- ordered Na0.5Li0.5Ta0.5Nb0.5O3 in R3: SevenNet-l3i5 (machine-learned potential) (remark: without LO-TO splitting) highest Γ-point phonon frequency 886 cm⁻¹
- PbSi3C2Ge2 in Cmm2, -1% uniaxial strain along [001]: PET-MAD-S 1.6 (machine-learned potential) elastic strain energy 0.472 meV per atom, tension-positive uniaxial stress -0.936 GPa
- Ti5CN4 in R-3m, +1% biaxial strain in the (0001) plane: DFT-PBEsol out-of-plane strain normal to (0001) -0.653 %
- Mo2S3Se in Pmm2: r²SCAN+rVV10 computed band gap Eg 0.83 eV; vs expt.: Mo2S3Se (alloy, P63/mmc): optical gap = 1.79 eV (1 layer, photoluminescence)
- CoAuSi4 in R-3m, +0.8% biaxial strain in the (10-10) plane: DFT-PBE V/N 15.5 Å3/atom
- In3P2As in I-4m2: DFT-PBE computed min. direct gap 0.302 eV
- Zn2AuMn3 in Cmmm, -1.6% uniaxial strain along [001]: DFT-PBEsol longest Au–neighbour distance in the first coordination sphere 2.754 Å, average lateral strain 0.816 %
- ordered In1.5Ga0.5O3 in R3, +0.8% biaxial strain in the (10-10) plane: DFT-PBEsol (remark: doubtful) directionally averaged hole effective mass (harmonic mean) 1.572 mₑ
- CdAs2SnS6, sheet, on the lattice of CdP2SnS6: DFT-HSE06 computed band gap Eg 1.84 eV
- InNbS4 in Cmmm, at 2 GPa: DFT-PBE longest In–neighbour distance in the first coordination sphere 2.515 Å, ΔV/V -3.285 %
- SbVS4 in P-6m2, spins alternating (0001) planes: vdW-DF-cx (remark: doubtful: it includes the strain energy of another functional's geometry) energy difference E − EFM (reference initialized as FM) 9.86 meV per V atom
- 3C-germanium carbide, +3% biaxial strain in the (001) plane, other dimensions held: DFT-PBEsol (remark: without LO-TO splitting) highest Γ-point phonon frequency 619 cm⁻¹
- GdFe2Si2 in I4/mmm, on the lattice of GdRu2Si2: DFT-PBEsol nearest-neighbor distance averaged over all atoms 2.483 Å, ⟨dNN⟩ (Fe site, 4-fold coordination) 2.313 Å
- HfTiCrN3 in I4mm, +6.75% shear strain between [110] and [001]: DFT-PBEsol magnetic moment 0.34 Bohr magnetons per atom
- VWSe2Te2, two-dimensional crystal: DFT-PBEsol (remark: doubtful) work function φ 4.66 eV
- Mo2CSi in R-3m: DFT-PBE mean density of states in a window of roughly ±0.2 eV centred on EF 0.755 states/eV per atom, Fermi-surface average of vF 3.949 10⁵ m/s
- ScBN2 in P3m1: AM05 (remark: doubtful) electron effective mass m* 0.94 mₑ
- AuAgB2C2 in P-3m1, -1% biaxial strain in the (0001) plane: rev-vdW-DF2 unit-cell parameter a 2.729 Å, c 10.23 Å, mass density 8.823 g/cc, nearest-neighbor distance averaged over all atoms 1.954 Å, shortest bond length from Au to its first coordination sphere 2.729 Å, longest Au–neighbour distance in the first coordination sphere 2.729 Å
- Sn2YTlO6 in I-42m: MACE-MPA-0 (machine-learned potential) (remark: without LO-TO splitting) highest Γ-point phonon frequency 640 cm⁻¹
- ordered Rb1.5K1.5CuO in P-4m2, on the lattice of Rb3K3Au2O2: DFT-PBE nearest-neighbor distance averaged over all atoms 2.941 Å, ⟨dNN⟩ (Cu site, 12-fold coordination) 3.872 Å
- Na3VO4 (sodium orthovanadate) in I-42m, +0.8% biaxial strain in the (001) plane: DFT-PBEsol lowest zone-centre optic mode frequency (negative when imaginary) 134.2 cm⁻¹, average high-frequency dielectric constant 2.677, n_avg (long-wavelength limit, mean over directions) 1.636, birefringence (ne − no) -0.005
- Cu2AgCo5 in Pm, +0.8% biaxial strain in the (100) plane: EAM (force field) elastic strain energy 0.977 meV per atom, average in-plane stress (tensile positive) 1.602 GPa
- Pb3SnO4 in I4mm, -1.2% biaxial strain in the (001) plane: rev-vdW-DF2 computed min. direct gap 2.007 eV
- Cu2Ni3Co2 in R3m, -2% biaxial strain in the (0001) plane: AM05 magnetic moment 0.70 Bohr magnetons per atom
- C14 Zn2Ti, +1.5% biaxial strain in the (0001) plane: BLYP V/N 15.6 Å3/atom; vs expt.: unstrained Zn2Ti (P63/mmc): volume = 15.19 Å³/atom (diffraction)
- ordered CrZr0.5Ti0.5N2 in Pmm2, +0.5% uniaxial strain along [010]: MACE-MPA-0 (machine-learned potential) elastic strain energy 0.242 meV per atom, tension-positive uniaxial stress 1.596 GPa
- Mg2CdHg2Se5 in I-4m2, on the lattice of Mg2CdHg2S5: DFT (LDA) nearest-neighbor distance averaged over all atoms 2.466 Å, ⟨dNN⟩ (Se site, 4-fold coordination) 2.481 Å
- hexagonal-diamond germanium: PET-OMat-S (machine-learned potential) aggregate shear-wave velocity VS 2.839 km s⁻¹, θD from the mean sound velocity 323.4 K; vs expt.: Ge (Fd-3m): transverse speed of sound = 3.1 km/s (293 K); Ge (phase not stated): Debye temperature = 374 K (low-temperature value)
- Sn2PbSrO6 in Pmm2: PBE+D3(BJ) V/N 14.0 Å3/atom
- ordered Mg0.5Zn0.5O in P3m1, +2% biaxial strain in the (10-10) plane: DFT-PBE (remark: without LO-TO splitting) highest Γ-point phonon frequency 504 cm⁻¹
- 8H-SiC in P63mc, -1.5% uniaxial strain along [11-20]: optB88-vdW computed min. direct gap 2.932 eV; vs expt.: unstrained SiC (cubic, F-43m): smallest direct gap = 6.0 eV (300 K)
- ordered AgAl0.5Ga0.5Te2 in I-4: PBE0@PBE computed min. direct gap 1.994 eV